First-principles data

Formula & Symmetry & Theory & Remark & Theoretical band gap including spin-orbit coupling [eV] & observed \\
\hline
Nb2SiTe4 & P2/m & HSE06 & - & 0.00 & Nb2SiTe4 (monoclinic layered, P21/c): band gap 0.39 eV (77 K, scanning tunnelling spectroscopy) \\
monoclinic HfTa$_{2}$Se$_{6}$ & C2/m & r2SCAN+rVV10 & - & 0.00 & - \\
monoclinic La$_{2}$Ce$_{3}$AcN$_{6}$ & C2/m & r2SCAN & - & 0.00 & - \\
tetragonal CaAu$_{8}$Zn$_{4}$ & I4/mmm & r2SCAN & - & 0.00 & - \\
hexagonal Zr$_{5}$CuPb$_{3}$ & P6$_{3}$/mcm & r2SCAN & - & 0.00 & - \\
Li4ErTm3Te8 & R-3m & HSE06 & 4f levels left out & 1.30 & - \\
orthorhombic Y$_{3}$Pt$_{5}$ & Cmcm & r2SCAN & - & 0.00 & - \\
NdAuSn & P63/mmc & r2SCAN & 4f levels left out & 0.00 & - \\
orthorhombic La$_{2}$Pd$_{2}$Pt$_{6}$Sb & Amm2 & r2SCAN & - & 0.00 & - \\
orthorhombic Co$_{3}$Ir & Imm2 & r2SCAN & - & 0.00 & - \\
trigonal Sc$_{2}$Ni$_{3}$PtGa$_{2}$ & P3m1 & r2SCAN & - & 0.00 & - \\
monoclinic NiSbTe$_{3}$ & C2/m & r2SCAN+rVV10 & - & 0.00 & - \\
orthorhombic CaThB$_{8}$ & Cmmm & r2SCAN & - & 0.00 & - \\
tetragonal Ca$_{2}$Au$_{5}$Ga$_{3}$ & P$\bar{4}$m2 & r2SCAN & - & 0.00 & - \\
tetragonal Mg$_{3}$MnAu$_{4}$ & P4/mmm & r2SCAN & - & 0.00 & - \\
tetragonal LaSbS & P4/nmm & r2SCAN+rVV10 & - & 0.00 & - \\